DFT results

PBE gives the (11-20) surface of B2NP (R3m) (8.7 Å film) an E_vac − E_VBM of 4.86 eV.

WC gives sodium tantalum niobium oxide (Na₂TaNbO₆) (R3) (remark: doubtful) a hole eff. mass (directional harmonic avg.) of 4.275 m_0.

SCAN gives a (001)-oriented surface of indium gallium aluminum nitride (InGaAlN₃) (P2₁) (4.9 Å thick) (remark: doubtful: it includes the strain energy of another functional's geometry) an E_surf of 2.24 J m-2.

PBEsol gives intermetallic Be₉MgGa₂ (P6̄2m) a formation enthalpy of 0.33 eV atom⁻¹.

LAK gives HfMoN₂O₂ (C2/m) a calculated band-gap energy of 1.11 eV.

LDA gives C14 ZrAl2 (P63/mmc) a N(E) within ~0.4 eV of E_F of 0.378 states/eV per atom.

LDA predicts that WMoCSi (Pmm2) (under +0.5% of biaxial strain in the (100) plane (on the ordered crystal's own axes)) has a N(E) within ~0.4 eV of E_F of 0.495 states/eV per atom.

optB86b-vdW gives zirconium titanium carbide (ZrTi₂C₃) (P3̄m1) a N(E) within ~0.4 eV of E_F of 0.164 states/eV per atom.

PBEsol gives a (112̄0)-oriented surface of scandium zinc indium oxide (ScZnInO₄) (R3m) (8.5 Å thick) an E_vac − E_VBM of 5.39 eV.

TPSS predicts that Sb substituting for Si (Sb_Si) in cubic barium disilicide (1 in every 16 substituted) has a calculated HOMO-LUMO gap of 0.000 eV.

LDA gives GeSiO₄ (C222₁) a calculated band-gap energy of 4.04 eV.

r2SCAN+D3(BJ) predicts that Nb substituting for Hf (Nb_Hf) in hafnium titanium zirconium oxide (HfTiZr₂O₈) (I4̄2m) (1 in every 5 substituted) (remark: doubtful: it includes the strain energy of another functional's geometry) has an energy of substitution of 3.46 eV.

LDA gives a 2D form of Sn₂GeSSe₅ (Cm) (2 ML) a calculated smallest direct gap of 0.320 eV.

r²SCAN predicts that W₂S₃Se (Cm) has a calculated smallest direct gap of 1.674 eV.

PBE gives ruthenium dioxide (P4₂/mnm) a N(E) within ~0.4 eV of E_F of 0.647 states/eV per atom.

LDA gives a 2D form of PbPTe₃ (R3̄) (1L) (remark: doubtful: it includes the strain energy of another functional's geometry) a formation enthalpy of 0.02 eV atom⁻¹.

PBE predicts that a (010) slab of intermetallic Ca₂PdCd (thickness: approx. 8 Å, indexing: ordered cell, substitution: Sr for outermost Ca) has a work function Φ of 2.72 eV.

PBEsol predicts that Ni substituting for Fe (Ni_Fe) (12-fold site) in diiron arsenide (P4/nmm) (1 in every 16 substituted) has a N(E) within ~0.4 eV of E_F of 0.956 states/eV per atom, a degree of spin polarisation around E_F of -50.51 %, a total spin magnetic moment of the cell of 22.97 Bohr magnetons and a largest single-site spin moment (m_max) of 2.078 Bohr magnetons.

PBEsol gives Ga substituting for Al (Ga_Al) (next to 6 Al, 6 Ni and 1 Pt) in intermetallic PtNi₃Al₄ (R3) (25% Ga substitution) an a-axis length of 6.588 angstrom, a lattice parameter c of 8.109 angstrom, an average bond length at the dopant site (13 nearest neighbors) of 2.686 angstrom and a per-atom volume change ΔV/V_0 of 0.210 %.

LDA gives NaAlSSe (R3m) an electron effective mass m* of 0.37 m_0.

PBE gives the neutral Ge vacancy (V_Ge) in SnGeSi₄ (P1̄) (pure-element reservoirs, 36-atom supercell) (remark: doubtful: it includes the strain energy of another functional's geometry) an energy of formation of 2.52 eV.

PBEsol predicts that CsRbNa2Be2F8 (P3) has a v_t (polycrystal) of 1.730 km/s and an elastic Debye temperature θ_D of 224.9 K.

HSE06@PBE predicts that a (100)-oriented surface of gallium aluminum phosphide (GaAl₄P₅) (Imm2) (7.7 Å thick) has an EA of 4.06 eV.

PBE gives intermetallic FeNiSn₂ (P6/mmm) a density ρ of 8.133 g cm⁻³, a mean nearest-neighbour distance of 2.654 angstrom, an a-axis length of 5.315 angstrom, a lattice parameter c of 8.810 angstrom and a mean Ni–neighbor distance (10 nearest neighbors) of 2.655 angstrom.

PET-OMAD-S (machine-learned potential) gives tantalum niobium oxide (TaNbO₅) (Pmn2₁) a V/N of 13.8 Å3/atom.

PET-OMat-S (machine-learned potential) predicts that a (100)-oriented surface of iridium palladium silicide (IrPdSi₂) (Pmn2₁) (5.2 Å thick) has an E_surf of 1.67 J m-2.

PBE predicts that a (100)-oriented surface of scandium tantalum ruthenium silicide (ScTaRu₂Si₂) (Pmn2₁) (8.0 Å thick) has a N(E) within ~0.2 eV of E_F of 0.754 states/eV per atom.

RPBE predicts that the (110) surface of Si2N2O (Cmc21) (4.7 Å film) has an E_vac − E_VBM of 6.68 eV.

PBE gives tin germanide (SnGe₂) (P3m1) a V/N of 27.9 Å3/atom.

r²SCAN predicts that the In₅N₂As₃(112̄0) surface (R3m) (7.9 Å thick) has an EA of 4.52 eV.

PBEsol gives a 2D form of TiCrBr₅Cl an EA of 4.92 eV.

When MgZnO2 (alloy, P63mc) is measured, the band gap is 4.5 eV (film). PBE gives a neutral Zn-on-Mg antisite defect (Zn_Mg) (site 2 of 2) in magnesium zinc oxide (MgZnO₂) (P3m1) (32-site supercell) a calculated maximum bandgap in the neighbourhood of the Fermi energy of 1.520 eV and a calculated HOMO-LUMO gap of 1.520 eV.